{"formula": "Ni2Mo3O8", "sg": "P63mc, #186", "xc": "optB86b-vdW", "cell volume per atom [A^3/atom]": 11}
{"formula": "KSb5S8", "sg": "Pc, #7", "case": "lattice parameters and atomic positions from r2SCAN+rVV10", "xc": "LC-ωPBE", "calculated smallest direct gap [eV]": 6.55, "experiment": "optical gap = 1.82 eV (crystalline)"}
{"formula": "Li2In2GeS6", "sg": "Cc, #9", "xc": "DFT (PBE)", "formation energy per atom [eV/atom]": -0.8}
{"formula": "claudetite (arsenic trioxide)", "case": "lattice parameters and atomic positions from r2SCAN+rVV10", "xc": "G₀W₀@r2SCAN", "calculated smallest direct gap [eV]": 6.16, "experiment": "band gap = 4.0 eV (monoclinic)"}
{"formula": "Heusler Co2FeSi", "xc": "MACE-MPA-0 (a learned potential that was trained on PBE), at its own relaxed structure and not DFT's", "cell volume per atom [A^3/atom]": 11}
{"formula": "RbTbSe2", "sg": "R-3m", "xc": "r2SCAN0", "lattice parameter a [angstrom]": 4.228, "unit-cell edge length c [angstrom]": 23.814, "experiment": "a = 4.22, c = 23.631 Å (153 K, diffraction)"}
{"formula": "alpha-SnSe", "sg": "Pnma", "xc": "DFT (PBEsol)", "formation energy per atom [eV/atom]": -0.4, "experiment": "formation enthalpy = -83.27 kJ/mol, or -0.4315 eV/atom (298 K, Knudsen effusion mass spectrometry)"}
{"formula": "MnB4 (manganese tetraboride)", "sg": "P21/c, #14", "xc": "r2SCANh", "C33 [GPa]": 557, "C44 [GPa]": 262, "C66 [GPa]": 261}